* VLi3O4 in No. 139, lattice fixed to that of Li3NbO4: HSE06 hybrid DFT computed direct gap Eg,dir 1.583 eV; vs experimental value: unstrained VLi3O4 (Pmn21): optical gap 3.87 eV (single crystal, UV-visible transmission edge)
* ZnRu2CrN in No. 123: RPA@PBEsol (remark: doubtful: it includes the strain energy of another functional's geometry) E_form 0.01 eV atom⁻¹